First-principles data

[Stillinger-Weber (force field)] CdZn3S2Se2 (Cmm2): mean atomic volume = 23 A^3/atom
[GGA-PBE] La2ScAlO6 (P4/mmm): mean atomic volume = 12 A^3/atom
[WC] V3S4 (P63/m), -0.8% uniaxial strain along [11-20]: mean atomic volume = 16 A^3/atom; vs observed: unstrained V3S4 (P63/m): volume = 16.99 Å³/atom (295 K, diffraction)
[GGA-PBE] Pt2Ni2GeSi3 (Pm), under biaxial strain of -1% in the (010) plane: mean atomic volume = 14 A^3/atom
[AM05] FeCoNi2 (R-3m): mean atomic volume = 11 A^3/atom
[vdW-DF-C09] RbBrF6 (R-3): mean atomic volume = 15 A^3/atom
[LDA] HfPtCl6 (P312), at 3 GPa: mean atomic volume = 20 A^3/atom
[MACE-MPA-0 (machine-learned potential)] FeCrSiGe (P21), under biaxial strain of -0.5% in the (100) plane: mean atomic volume = 12 A^3/atom